Simulation summary

ordered W0.625Mo0.375 (space group P-4m2) was studied in HISS, where its atomic volume equals 15.8 A^3/atom.
gamma''-NbNi3 (space group I4/mmm) (under uniaxial strain of +1% in the [110] direction) was studied in DFT-PBEsol, where its atomic volume equals 12.0 A^3/atom. Measurements on unstrained NbNi3 (I4/mmm) find a volume of 12.14 Å³/atom (diffraction).